Al₂PdAu [Fm-3m] by r2SCAN+rVV10 -> computed electronic band gap 0.0 eV
TiV₂RuO₆ [R3], +1% equibiaxial strain in (0001), other strain components zero by MACE-MPA-0 (machine-learned potential) -> E_strained − E_unstrained 3.010 meV/atom, ⟨σ_∥⟩ (tension positive) 4.389 GPa
InScZnO4 [R3m] by TPSS -> computed electronic band gap 2.0 eV
double perovskite Cs2AgInF6 [Fm-3m], +3% uniaxial strain along [001] by DFT-PBEsol -> m_e* 0.43 m0
Fe2NiB [I-4], +1.5% biaxial strain in the (001) plane, other dimensions held by SevenNet-l3i5 (machine-learned potential) -> E_strained − E_unstrained 4.323 meV/atom, ⟨σ_∥⟩ (tension positive) 4.822 GPa
BeLa₂Sb₂Te [P-6m2] by DFT-PBE -> atomic volume 39 Å3/atom
WCrO₆ [P4/mmm] by PET-OMat-S (machine-learned potential) -> minimum optical phonon frequency ω_min at the Γ point (imaginary modes negative) -276.8 cm^-1
ordered InAl₀.₅Ga₀.₅O₃ [R3], biaxial ε_∥ = -1%, (0001) plane by DFT-PBE -> ε_zz (z normal to the (0001) plane) 0.757 %
Ge₅Si [P3m1] by GFN1-xTB (tight binding) -> minimum optical phonon frequency ω_min at the Γ point (imaginary modes negative) 48.44 cm^-1
germanium(II) telluride, 2D sheet, -1% in-plane biaxial strain by WC -> ionisation energy 4.0 eV
Cu3Au-type MnPt₃ by rev-vdW-DF2 -> elastic constant C12 187.1 GPa, elastic constant C44 119.2 GPa, largest local magnetic moment (spin contribution) 3.684 Bohr magnetons, isotropic Poisson ratio (VRH) 0.319, polycrystalline P-wave velocity 4.490 km/s, shear sound speed (polycrystalline) 2.313 km/s; vs experimental value: ordered moment 3.64 μB (Cu3Au type, for Mn)
InGa₂N₂Sb [Imm2] by DFT-PBEsol -> DOS within ~0.2 eV of E_F 0.174 states/eV per atom
ordered Hf₀.₇₅Ti₀.₂₅N [R-3m], biaxial ε_∥ = +1.6%, (10-10) plane by DFT-PBE -> atomic volume 11 Å3/atom
hafnium monosilicide [Cmcm] by DFT-PBE -> density 8.536 g cm⁻³, average nearest-neighbour interatomic distance 2.723 Å, cell parameter a 3.738 Å, lattice parameter b 6.460 Å, unit-cell edge length c 6.656 Å, Hf-site bond length averaged over the 10 nearest neighbours 3.046 Å; vs experimental value: HfSi (FeB type, Pnma): density 10.27 g/cm³
chromium ferrite [Imma] by PBE+U -> E_f -1.9 eV per atom
ZnIn₂P₂Br₂ [R3m] by rVV10 -> DOS within ~0.4 eV of E_F 0.297 states/eV per atom
BeZnSeTe [P3m1], biaxial ε_∥ = -1.5%, (0001) plane by GLLB-SC -> reciprocal of the direction-averaged inverse hole effective mass 0.316 m0
zinc blende boron monophosphide [F-43m] by PBE0 -> computed electronic band gap 2.7 eV; vs experimental value: band gap 2.0 eV (300 K)
Al7P3As4 [C2] by HSE06@PBE -> computed electronic band gap 2.2 eV
ordered ScTa₀.₅Nb₀.₅O₄ [C2] by MACE-MPA-0 (machine-learned potential) -> minimum optical phonon frequency ω_min at the Γ point (imaginary modes negative) 110.7 cm^-1
ordered W₀.₅Mo₀.₅S₂ [P-6m2], +2.4% equibiaxial strain in (0001), other strain components zero by PBEsol+SOC -> m_e* 0.61 m0
C15 HfNi₂ by PW91 -> DOS within ~0.2 eV of E_F 0.641 states/eV per atom
CrTiCN [Cm] by DFT-PBEsol -> minimum first-shell coordination distance d_min of Ti 2.083 Å, distance from Ti to its farthest first-shell neighbor 2.112 Å
hcp Pd [P63/mmc] by MEAM (force field) -> atomic volume 15 Å3/atom; vs experimental value: Pd (Fm-3m): volume 14.75 Å³/atom (diffraction)
TiNiSi4 [R-3m], +1% uniaxial strain along [11-20], other dimensions held by MACE-MPA-0 (machine-learned potential) -> E_strained − E_unstrained 0.774 meV/atom, uniaxial stress (tension positive) 1.676 GPa
ordered Bi₂S₁.₅Te₁.₅ [P2/m] by DFT (LDA) -> atomic volume 29 Å3/atom
PbSi7C8 [P3m1] by DFT-PBEsol -> E_f 0.1 eV per atom
RuNiAl₂ [P4/mmm] by DFT-PBE -> cell parameter a 3.003 Å, unit-cell edge length c 5.720 Å, density 6.878 g cm⁻³, average nearest-neighbour interatomic distance 2.560 Å, minimum first-shell coordination distance d_min of Ru 2.560 Å, distance from Ru to its farthest first-shell neighbor 3.003 Å
K6CSe [P-6m2] by DFT (r2SCAN) (remark: doubtful) -> DOS within ~0.2 eV of E_F 0.389 states/eV per atom
TaVO5 [C2/m] by DFT-PBE -> computed direct band gap 1.662 eV
NbMoAl₄ [F222] by DFT-PBE -> distance from Mo to its farthest first-shell neighbor 2.887 Å
Ni8GeSi7 [R3] by SevenNet-l3i5 (machine-learned potential) -> elastic constant C44 24.81 GPa, isotropic Poisson ratio (VRH) 0.421, polycrystalline P-wave velocity 5.686 km/s, shear sound speed (polycrystalline) 2.099 km/s, elastic Debye temperature θ_D 312.5 K